Simulation summary

orthorhombic Ta2WTiSi4 [Pmm2, #25], Nb_Ta defect (next to 6 Si, 2 Ta and 4 W), 1-in-8 replacement
functional: r2SCAN meta-GGA
near-Fermi-level density of states (DOS, window half-width ≈ 0.4 eV): 0.444 states/eV per atom

tetragonal Sr2TiNbO6 [I4/m, #87], Ca_Sr defect, 1-in-6 replacement
functional: DFT (PBEsol)
unit-cell parameter a: 5.550 angstrom
cell length c: 7.942 angstrom
average nearest-neighbor distance at the 12-coordinate dopant site: 2.774 angstrom
relative variation of the volume per atom: -0.886 %

tetragonal Sr2ZrSnO6 [I4/m, #87], Sr_Zr⁰ defect, 40-atom cell, chemical potentials of the pure elements
functional: PET-OMat-S (machine-learned potential)
E_form: 8.30 eV

Hf3TiO8 [I-42m]
functional: SCAN
remark: doubtful: it includes the strain energy of another functional's geometry
ΔHf: -3.76 eV per atom

ω-zirconium(0001) surface, 11.5 Å thick layer
functional: DFT (PBE)
vacuum work function: 3.33 eV
measured: Zr (P63/mmc): work function = 4 eV

monoclinic zirconium dioxide(001) surface, 5.3 Å thick layer
functional: DFT (PBE)
theoretical band gap: 3.94 eV
measured: bulk ZrO2 (P21/c): band gap = 5.5 eV

monoclinic HfTiSe2Te2 [Pm, #6]
functional: PET-MAD-S 1.6 (machine-learned potential)
remark: doubtful: it includes the strain energy of another functional's geometry
ΔHf: -1.16 eV per atom

tetragonal BiF5 (bismuth pentafluoride) [I4/m, #87], V_F⁰ defect (1-fold site), Bi-rich case, periodic cell with 24 atoms
functional: PBE+D3(BJ)
E_form: -0.68 eV

orthorhombic BaAg2SnSe4(001) surface [I222, #23], 12.9 Å thick layer
functional: DFT (PBEsol)
remark: doubtful: it includes the strain energy of another functional's geometry
surface energy γ: 0.31 J/m2

monoclinic InAlGa2S6 [Cm, #8]
functional: DFT (PBEsol)
minimum interatomic distance: 2.276 angstrom

anti-Ruddlesden-Popper Sr4Sb2O(100) surface, 4.9 Å thick layer
functional: DFT (PBEsol)
E_vac − E_VBM: 3.08 eV

TaNb3, (110) film, about 12 Å thick, with W for the outermost Nb
functional: DFT (PBEsol)
near-Fermi-level density of states (DOS, window half-width ≈ 0.2 eV): 1.181 states/eV per atom